crystal & space group & case & theory & remark & result & lab value \\
\hline
AuGeSc & P6$_{3}$mc & at a pressure of 10 GPa & GGA-PBEsol & doubtful & phonon-limited in-plane resistivity ρ$_{ab}$ at 300 K 36.90 μΩ cm; ρ$_{ph}$(300 K) along c 107.5 μΩ cm; EPC constant λ 0.358; conduction-electron mean free path at 300 K 45.30 nm & AuGeSc (P63mc) at ambient pressure: resistivity 60 μΩ cm (polycrystal, 300 K) \\
NbTa2C3 & P-3m1 & on the lattice of HfTa2C3 & GGA-PBEsol & - & phonon-limited in-plane resistivity ρ$_{ab}$ at 300 K 21.43 μΩ cm; ρ$_{ph}$(300 K) along c 21.40 μΩ cm; EPC constant λ 0.862; conduction-electron mean free path at 300 K 3.711 nm & - \\
CNbV & P3m1 & using the TaNbC cell parameters & r²SCAN & - & phonon-limited in-plane resistivity ρ$_{ab}$ at 300 K 50.36 μΩ cm; ρ$_{ph}$(300 K) along c 40.54 μΩ cm; EPC constant λ 0.247; conduction-electron mean free path at 300 K 7.011 nm & - \\
rutile osmium(IV) oxide & - & at a pressure of 10 GPa & r²SCAN & - & phonon-limited in-plane resistivity ρ$_{ab}$ at 300 K 15.89 μΩ cm; ρ$_{ph}$(300 K) along c 21.14 μΩ cm; EPC constant λ 0.315; conduction-electron mean free path at 300 K 11.58 nm & OsO2 (P42/mnm) at ambient pressure: resistivity 60 μΩ cm (300 K) \\
TiAl (titanium monoaluminide) & I4$_{1}$/amd & - & GGA-PBEsol & - & phonon-limited in-plane resistivity ρ$_{ab}$ at 300 K 31.47 μΩ cm; ρ$_{ph}$(300 K) along c 22.54 μΩ cm; EPC constant λ 0.190; conduction-electron mean free path at 300 K 8.496 nm & TiAl (phase not stated): resistivity 48.5 μΩ cm (fused sample) \\
β-LiAl & Fd-3m & +3% uniaxial strain along [111] & GGA-PBEsol & - & phonon-limited in-plane resistivity ρ$_{ab}$ at 300 K 31.96 μΩ cm; ρ$_{ph}$(300 K) along c 25.15 μΩ cm; EPC constant λ 0.277; conduction-electron mean free path at 300 K 14.16 nm & unstrained LiAl (Fd-3m): resistivity 21 μΩ cm (295 K) \\
Pt (platinum) & - & +2.4% (001) biaxial strain & GGA-PBEsol & - & phonon-limited in-plane resistivity ρ$_{ab}$ at 300 K 9.314 μΩ cm; ρ$_{ph}$(300 K) along c 9.695 μΩ cm; EPC constant λ 0.641; conduction-electron mean free path at 300 K 5.196 nm & unstrained Pt (Fm-3m): resistivity 10.6 μΩ cm (wire), electron–phonon coupling constant 0.6 (empirical, from tunnelling, Tc and specific heat) \\
AlCu & R$\bar{3}$m & - & GGA-PBEsol & - & phonon-limited in-plane resistivity ρ$_{ab}$ at 300 K 5.257 μΩ cm; ρ$_{ph}$(300 K) along c 5.921 μΩ cm; EPC constant λ 0.317; conduction-electron mean free path at 300 K 15.03 nm & AlCu (C2/m): resistivity 8.7 μΩ cm (295 K), resistivity 11.4 μΩ cm \\
φ-AgIn2 & I4/mcm & +1% biaxial strain in the (001) plane, other dimensions held & GGA-PBEsol & - & phonon-limited in-plane resistivity ρ$_{ab}$ at 300 K 10.76 μΩ cm; ρ$_{ph}$(300 K) along c 11.99 μΩ cm; EPC constant λ 0.663; conduction-electron mean free path at 300 K 9.059 nm & - \\
MoP (molybdenum monophosphide) & P$\bar{6}$m2 & - & r²SCAN & - & phonon-limited in-plane resistivity ρ$_{ab}$ at 300 K 12.53 μΩ cm; ρ$_{ph}$(300 K) along c 9.103 μΩ cm; EPC constant λ 0.278; conduction-electron mean free path at 300 K 10.64 nm & - \\
Cu3Au-type Ir$_{3}$Zr & - & +3% (001) biaxial strain & r²SCAN & - & phonon-limited in-plane resistivity ρ$_{ab}$ at 300 K 13.22 μΩ cm; ρ$_{ph}$(300 K) along c 12.11 μΩ cm; EPC constant λ 0.414; conduction-electron mean free path at 300 K 8.540 nm & - \\
C$_{2}$TaZr & P4/mmm & - & r²SCAN & - & phonon-limited in-plane resistivity ρ$_{ab}$ at 300 K 22.86 μΩ cm; ρ$_{ph}$(300 K) along c 16.63 μΩ cm; EPC constant λ 0.722; conduction-electron mean free path at 300 K 5.446 nm & - \\
B11 TiAg & P4/nmm & - & r²SCAN & - & phonon-limited in-plane resistivity ρ$_{ab}$ at 300 K 8.201 μΩ cm; conduction-electron mean free path at 300 K 20.94 nm & - \\
white tin (elemental tin) & - & +1% (001) biaxial strain & GGA-PBEsol & - & phonon-limited in-plane resistivity ρ$_{ab}$ at 300 K 8.909 μΩ cm; ρ$_{ph}$(300 K) along c 13.32 μΩ cm; EPC constant λ 0.773; conduction-electron mean free path at 300 K 8.855 nm & unstrained Sn (I41/amd): resistivity 9.013 μΩ cm (in the basal plane, 273 K), resistivity 13.1 μΩ cm (single crystal, along c, at standard temperature), electron–phonon coupling constant 0.7 (crystalline state) \\
CMoV & P3m1 & using the TaVC cell parameters & r²SCAN & - & phonon-limited in-plane resistivity ρ$_{ab}$ at 300 K 16.90 μΩ cm; ρ$_{ph}$(300 K) along c 13.20 μΩ cm; EPC constant λ 0.357; conduction-electron mean free path at 300 K 6.628 nm & - \\
B$_{2}$LaRh$_{3}$ & P6/mmm & - & GGA-PBEsol & - & phonon-limited in-plane resistivity ρ$_{ab}$ at 300 K 59.72 μΩ cm; ρ$_{ph}$(300 K) along c 14.16 μΩ cm; EPC constant λ 0.751; conduction-electron mean free path at 300 K 5.139 nm & electron–phonon coupling constant 0.43 (hexagonal kagome-layered structure, by McMillan's formula, heat capacity with McMillan formula) \\